Computed values

1. O5Sc4 [I4/m]: r2SCAN, with independent particles 365 nm k value of the film 0.22, optical constant n of the film at a wavelength of 365 nm 1.39
2. Cu2GeS2Te2Zn [C2]: strained cells' levels (r2SCAN, without spin-orbit coupling) conduction-band deformation potential 5.4 eV
3. BaAuSn [Imm2], (011) surface: r2SCAN meta-GGA γ_surf 0.48 J/m²
4. alpha-silicon nitride (21-30) surface [P31c]: r2SCAN+rVV10 (remark: may be polar) γ_surf 3.17 J/m² [measured: Si3N4 (phase not stated): mean surface energy = 1.8 J/m² (clean powder)]
5. 2H-AgFeO2 [P63/mmc], temperature: 300, mass of: Ag, mass: 300.0: Boltzmann equation in r2SCAN+U, with Ag's mass set to 300 (remark: without scattering by spins) directionally averaged κL at 300 K from the r2SCAN+U phonon BTE with one element's mass altered 19.14 W/mK, maximum directional κ_lat at T = 300 K from the phonon BTE with r²SCAN+U force constants and an artificial mass for one element 21.75 W/mK, r2SCAN+U BTE phonon thermal conductivity κph in the direction of poorest heat conduction at 300 K, with one element's atomic mass changed 17.83 W/mK, r²SCAN+U Boltzmann-transport phonon thermal conductivity anisotropy factor (maximum/minimum) at 300 K with one element's atomic mass altered 1.22, mean lattice thermal conductivity κl at 300 K with all elements monoisotopic and one assigned a different mass (Boltzmann transport, r2SCAN with a Hubbard U) 19.46 W/mK, a-axis lattice thermal conductivity at 300 K (BTE, r2SCAN+U, atomic mass of one element modified) 17.83 W/mK
6. AsBa2Cl [I4_1/amd]: HSEsol high-frequency dielectric constant ε∞ 5.92, wavenumber of the lowest optical phonon at the Γ point 54 1/cm, top of the phonon spectrum at Γ with the LO–TO correction applied 184 1/cm
7. K2Cd(CO3)2 [R-3m]: r2SCAN meta-GGA formation energy from the elements -1.73 eV atom⁻¹
8. S3Tm4 (010) surface [Cmmm]: r2SCAN meta-GGA γ_surf 0.82 J/m²
9. Ba3Ga4O9 [P-1]: r2SCAN meta-GGA LTC in the direction of easiest heat flow at 300 K from the phonon Boltzmann equation at the r2SCAN level 1.72 W/mK
10. chalcopyrite AgGaSe2 [I-42d]: ensemble Monte Carlo (on r2SCAN's valleys corrected by HSE06) mean electron velocity over the first 50 nm of travel (E = 100 kV/cm) 4.13 10⁷ cm/s, electron vd (100 kV/cm) 0.58 10⁷ cm/s
11. YCuSi2 [C2/m], (111) surface: r2SCAN meta-GGA γ_surf 1.10 J/m²
12. NbTe4Zr [C2/m]: rev-vdW-DF2 magnetic moment 0.00 μB per atom
13. Sn3Zr5 [P6_3/mcm]: r2SCAN+rVV10 formation energy from the elements -0.67 eV atom⁻¹ [measured: formation enthalpy = -569.6 kJ/mol, or -0.7379 eV/atom (direct synthesis calorimetry)]
14. Mg7NiO8 (201) surface [P4/mmm]: r2SCAN+U γ_surf 1.49 J/m²
15. In6KPt [P4/mmm]: r2SCAN meta-GGA magnetic moment 0.00 μB per atom
16. FeMn3Si4 [R3]: r2SCAN meta-GGA magnetic moment 0.90 μB per atom